First-principles data

* C10HgMn2O10 (space group P-1), under biaxial strain of +4.5% in the (010) plane, other dimensions fixed: HSE06 hybrid DFT computed Eg (direct) 3.725 eV
* MgAs2 (space group Cmce): B3PW91 computed Eg (direct) 0.825 eV
* TiCaP2O8 (space group C2/m), +3.6% isotropic strain within the (100) plane: GLLB-SC computed Eg (direct) 4.477 eV
* Cd5Se4Te (space group R3m): HSE06 hybrid DFT computed Eg (direct) 0.908 eV; vs measured: CdSe0.8Te0.2 (alloy, P63mc): band gap 1.56 eV (film, optical absorption)
* TiSb2O6F2 (space group P-3m1): evGW0@r2SCAN computed Eg (direct) 3.940 eV
* Ti3La4O12 (space group R-3): r2SCAN meta-GGA computed Eg (direct) 3.417 eV; vs measured: optical gap 3.9 eV (at an unstated temperature, from a diffuse-reflectance Tauc plot, on a powder)
* C4H3Cl2NS (space group P21/c), at 1.5 gigapascals: DFT-LDA computed Eg (direct) 2.828 eV
* SnTiSe4 (space group Imm2): HSE06 hybrid DFT computed Eg (direct) 0.985 eV
* Ga3Al3S6TeSe2 (space group Cm), +2% isotropic strain within the (001) plane: TASK computed Eg (direct) 1.707 eV
* Pd2TeSeO6 (space group Cm), ε_[010] = -1%, uniaxial: HSE06 hybrid DFT computed Eg (direct) 2.638 eV, hole effective mass (harmonic mean over directions) 2.152 m_e
* C12H14N4O6Hg (space group P-1), on the lattice of C12H14N4O6Zn: PBEsol+D3 computed Eg (direct) 2.250 eV
* TeO2 (space group P42/mbc): Hartree-Fock computed Eg (direct) 12.29 eV; vs measured: TeO2 (alpha-TeO2 (paratellurite), P41212): smallest direct gap 3.79 eV (powder, diffuse reflectance spectroscopy)
* TlK2As (space group Amm2): HSE06 hybrid DFT computed Eg (direct) 0.752 eV, hole effective mass (harmonic mean over directions) 0.548 m_e
* α-PbO2 (space group Pbcn), -0.8% uniaxial strain along [100]: HSE06 hybrid DFT computed Eg (direct) 0.182 eV
* Ruddlesden-Popper SnSr2O4 (space group I4/mmm), at 3 gigapascals: HSE06 hybrid DFT computed Eg (direct) 5.136 eV, hole effective mass (harmonic mean over directions) 1.348 m_e; vs measured: SnSr2O4 (Cmce) at ambient pressure: optical gap 4.6 eV (roughly, at an unstated temperature, by optical absorption)
* GaScO3 (space group P63/mmc), lattice fixed to that of ScInO3: HSE06 hybrid DFT computed Eg (direct) 2.956 eV